{"formula": "monoclinic Pb3Sn3Se5Te", "sg": "C2/m", "xc": "PBEsol", "volume [Å³ per atom]": 28.3}
{"formula": "cubic MgZrCo2", "sg": "Fm-3m", "xc": "LDA", "volume [Å³ per atom]": 13.6}
{"formula": "triclinic Zn4Si3GeO12", "sg": "P-1", "case": "external pressure of 2.5 GPa", "xc": "PET-OMAD-S (machine-learned potential)", "volume [Å³ per atom]": 8.5}
{"formula": "monoclinic Pt10CoNi", "sg": "P2/m", "xc": "PET-OMat-S (machine-learned potential)", "remark": "not the ground state", "volume [Å³ per atom]": 15.2}
{"formula": "YbPd2Pt", "sg": "P4/mmm", "case": "-0.8% biaxial strain in the (001) plane", "xc": "HSE06", "volume [Å³ per atom]": 17.2}
{"formula": "tetragonal Au3AgIn3Sb2", "sg": "I-4m2", "case": "-3% biaxial strain parallel to (110)", "xc": "HSE06", "volume [Å³ per atom]": 23.7}
{"formula": "triclinic Zn2SnGeAsSb3", "sg": "P1", "xc": "PBEsol", "volume [Å³ per atom]": 28.0}
{"formula": "3R-niobium disulphide", "case": "external pressure of 4 GPa", "xc": "rev-vdW-DF2", "volume [Å³ per atom]": 17.9}
{"formula": "orthorhombic Mn2CoSi3", "sg": "Cmmm", "case": "+1.5% [100] uniaxial strain", "xc": "CHGNet 0.3.0 (machine-learned potential)", "volume [Å³ per atom]": 13.4}
{"formula": "Pb4Cd2Te5Se", "sg": "C2/m", "xc": "PBE0", "volume [Å³ per atom]": 31.6}
{"formula": "hexagonal CoNiAl6", "sg": "P-6m2", "xc": "r2SCAN", "volume [Å³ per atom]": 13.9}
{"formula": "AuAsSe", "sg": "P21/m", "case": "at 3 GPa", "xc": "LDA", "volume [Å³ per atom]": 19.3}
{"formula": "cubic V3Ag", "sg": "Pm-3m", "case": "external pressure of 5 GPa", "xc": "r2SCAN+rVV10", "volume [Å³ per atom]": 13.8}
{"formula": "9R copper", "expt.": "Cu (Fm-3m): volume = 11.83 Å³/atom (diffraction)", "xc": "PET-OMat-S (machine-learned potential)", "volume [Å³ per atom]": 11.8}
{"formula": "In2AlSe4", "sg": "P-421m", "xc": "PET-OMat-S (machine-learned potential)", "volume [Å³ per atom]": 30.1}
{"formula": "tetragonal RuPt4Ni3", "sg": "I4/mmm", "xc": "PBEsol", "volume [Å³ per atom]": 13.2}
{"formula": "tetragonal Fe8Li3ZnGe4", "sg": "I4/mmm", "xc": "PBEsol", "volume [Å³ per atom]": 12.0}
{"formula": "orthorhombic YIrGe2", "sg": "Cmcm", "case": "external pressure of 6 GPa", "xc": "PET-OMAD-S (machine-learned potential)", "volume [Å³ per atom]": 18.1}
{"formula": "trigonal Ba3NbFe2S9", "sg": "P-3m1", "xc": "PET-OMat-S (machine-learned potential)", "volume [Å³ per atom]": 22.3}
{"formula": "GeSi8C3", "sg": "P3m1", "xc": "PET-OMAD-S (machine-learned potential)", "volume [Å³ per atom]": 14.7}
{"formula": "trigonal Mo2TiS6", "sg": "P-31m", "xc": "LDA", "volume [Å³ per atom]": 16.6}
{"formula": "rhombohedral NiZnCl6", "sg": "R-3", "xc": "r2SCAN", "volume [Å³ per atom]": 20.2}
{"formula": "hexagonal Ti6CuTe2", "sg": "P-62m", "xc": "PET-MAD-S 1.6 (machine-learned potential)", "volume [Å³ per atom]": 17.6}
{"formula": "tetragonal YCu2AlGe", "sg": "I4mm", "case": "external pressure of 5 GPa", "xc": "PBEsol", "volume [Å³ per atom]": 15.9}